Simulation summary

LDA predicts that B2 MgAg in Pm-3m has a density of states within about 0.2 eV of the Fermi energy of 0.272 states/eV per atom, a mean Fermi velocity ⟨vF⟩ of 12.84 10⁵ m/s, a G_VRH of 34.06 GPa, a Young's modulus (Voigt–Reuss–Hill average) of 89.74 GPa, a C11 of 101.0 GPa and a C12 of 72.45 GPa. Experiment gives it a C11 of 83.8 GPa (single crystal, 300 K, ultrasonic pulse-echo) and a C12 of 59.3 GPa (beta', single crystal, 77 K). HSE06@PBE predicts that ZnSO4 in Pnma (-3% biaxial strain in the (100) plane) has a theoretical minimum direct energy gap of 6.140 eV. PBE predicts that CaPbF4 in R-3m has a volume per atom of 16.0 Å3/atom. PBEsol predicts that Ta2TiC3 in P-3m1 has a density of states within about 0.2 eV of the Fermi energy of 0.314 states/eV per atom. PBE gives CuAu-type MgIn (-1% biaxial strain in the (110) plane) (remark: without LO-TO splitting) a highest phonon wavenumber at q = 0 (without LO–TO splitting) of 191 cm^-1. GFN1-xTB (tight binding) predicts that Ge3C in P63mc (+0.75% biaxial strain in the (0001) plane) has a volume per atom of 18.8 Å3/atom. PBEsol predicts that CdCu2 in I4/mmm (remark: doubtful) has a mean Fermi velocity ⟨vF⟩ of 11.17 10⁵ m/s. PBE predicts that InGaAlSb3 in P3m1 has a formation energy of -0.15 eV atom⁻¹.